DFT results

anti-CdCl2-type Cs2O [R-3m, #166]
functional: WC
average volume per atom: 35 Å3/atom
measured: volume = 33.10 Å³/atom (diffraction)

orthorhombic ordered Hf0.25Zr0.75S2 [Cmmm, #65]
functional: SevenNet-0 (machine-learned potential)
average volume per atom: 20 Å3/atom

Li2AgAl [Fm-3m]
functional: r²SCAN
average volume per atom: 15 Å3/atom
measured: Li2AgAl (F-43m): volume = 16.00 Å³/atom (diffraction)

tetragonal BaSrTi2O6 [P4/mmm, #123], P4/mmm order with 67% unlike pairs
functional: rigid-ion Morse (force field)
average volume per atom: 12 Å3/atom

tetragonal Fe5Co4Pd [P4/mmm, #123], -0.5% biaxial strain in the (001) plane
functional: GGA-PBEsol
average volume per atom: 11 Å3/atom

rutile NbO2
functional: MACE-MPA-0 (machine-learned potential)
average volume per atom: 12 Å3/atom
measured: NbO2 (I41/a): volume = 11.59 Å³/atom (diffraction)

monoclinic Au2AsPO8 [C2, #5], +1% biaxial strain in the (001) plane
functional: SevenNet-l3i5 (machine-learned potential)
average volume per atom: 16 Å3/atom

trigonal Ti2CN [P-3m1, #164], +2.25% uniaxial strain along [0001]
functional: GFN1-xTB (tight binding)
average volume per atom: 10 Å3/atom

CsPbClBr2 [P4/mmm], -4.5% uniaxial strain along [100]
functional: PET-OMAD-S (machine-learned potential)
average volume per atom: 38 Å3/atom

cubic MoRu2Al [Fm-3m, #225], at 9 GPa
functional: PET-OMat-S (machine-learned potential)
average volume per atom: 14 Å3/atom

tetragonal Li4NbO4 [I4/m, #87], +2% biaxial strain in the (001) plane
functional: GGA-PBEsol
average volume per atom: 11 Å3/atom

orthorhombic CoPt3Ni2Cu6 [Pmm2, #25], -2.4% biaxial strain in the (100) plane
functional: PET-OMat-S (machine-learned potential)
average volume per atom: 12 Å3/atom

Sn2ZrTiO6 [Amm2], -0.75% biaxial strain in the (001) plane
functional: SevenNet-0 (machine-learned potential)
average volume per atom: 14 Å3/atom

monoclinic SnPS3 [P2_1/c, #14]
functional: MACE-MPA-0 (machine-learned potential)
average volume per atom: 25 Å3/atom
measured: volume = 22.66 Å³/atom (diffraction)

hexagonal MoSeTe [P6_3mc, #186]
functional: PBE+D3(BJ)
average volume per atom: 22 Å3/atom

orthorhombic LiCo4Au2Cd [Pmmm, #47]
functional: LDA
average volume per atom: 13 Å3/atom

orthorhombic ordered Ge0.5Si0.5O2 [Cmmm, #65]
functional: GGA-PBE
average volume per atom: 9 Å3/atom

MgTa2O6 [P42/mnm], +2.4% uniaxial strain along [001]
functional: GGA-PBEsol
average volume per atom: 12 Å3/atom
measured: unstrained MgTa2O6 (P42/mnm): volume = 11.38 Å³/atom (diffraction)

AgCuSn2 [P-3m1]
functional: GGA-PBE
average volume per atom: 22 Å3/atom

monoclinic ordered Si0.5Ge2.5P4 [Pm, #6]
functional: PET-MAD-S 1.6 (machine-learned potential)
average volume per atom: 23 Å3/atom

In4Ga2As3Sb3 [C2]
functional: GGA-PBEsol
average volume per atom: 29 Å3/atom

cubic CsGeI3 [Pm-3m, #221]
functional: GGA-PBE
average volume per atom: 44 Å3/atom
measured: CsGeI3 (R3m): volume = 42.79 Å³/atom (293 K, diffraction)

orthorhombic PdNiGeSi [Pmn2_1, #31], +1% biaxial strain in the (100) plane
functional: PET-OMat-S (machine-learned potential)
average volume per atom: 14 Å3/atom

Hf2Zr3Ti2N7 [C2/m]
functional: GGA-PBEsol
average volume per atom: 11 Å3/atom